Simulation summary

With HSE06, we obtain for NaBiS2 (R3m) a theoretical VBM–CBM gap of 1.88 eV. When NaBiS2 (alloy, Fm-3m) is measured, the band gap is 1.4 eV (nanostructure, optical absorption).

Calculations on MnAlSi (Pnma) with r²SCAN yield a theoretical VBM–CBM gap of 0.82 eV.

Calculations on ReB2 (R-3m) with HSE06 yield a cell volume per atom of 8.8 Å3/atom. When ReB2 (P63/mmc) is measured, the volume is 9.08 Å³/atom (diffraction).

With HSE06, we obtain for Ti4Bi2Sb5As (Amm2) (-2.4% equibiaxial strain in (010)) a theoretical VBM–CBM gap of 0.00 eV.

Calculations on Ti6PdPt (Pm-3) (+2.25% biaxial strain parallel to (110), zero out-of-plane strain) with HSE06 yield a lowest zone-center optical phonon frequency (negative if imaginary) of 116.0 1/cm.

With r²SCAN, we obtain for Na6OTe2 (P-3m1) a lowest zone-center optical phonon frequency (negative if imaginary) of 39.90 1/cm, a mean clamped-ion dielectric constant of 4.332, a zero-frequency electronic refractive index (directional average) of 2.081 and a signed birefringence (n_ε − n_ω) of 0.045.

With HISS+SOC, we obtain for ordered Sn0.25Si0.75 (P3m1) (remark: doubtful) a theoretical smallest valence-to-conduction band gap at the same k-point of 0.333 eV.

Calculations on Ir5Tl (Cmmm) with r²SCAN (remark: without LO-TO splitting) yield a highest Γ-point phonon frequency of 184 1/cm.

Calculations on Na2CuPS4 (I-4) with LDA (remark: doubtful: it relaxed to a cell whose proportions differ from the given one's by over 8%) yield an electron effective mass m* of 1.82 m₀.

Calculations on ZrTe2 (P63mc) (at the lattice parameters of TiTe2) with rVV10+SOC yield an electronic DOS in a window of about ±0.2 eV centered on the Fermi energy of 0.406 states/eV per atom.

Calculations on Ta3NbN4O4 (Cm) with PBEsol (remark: doubtful) yield an electron effective mass m* of 0.91 m₀.

With optB86b-vdW+SOC, we obtain for Mn2PtGe (P4/mmm) (uniaxial strain ∥ [100]: -1.2%) an electronic DOS in a window of about ±0.2 eV centered on the Fermi energy of 0.831 states/eV per atom, a highest spin magnetic moment among all atomic sites of 3.046 μ_B and a maximum on-site orbital magnetic moment (absolute value) of 0.040 μ_B.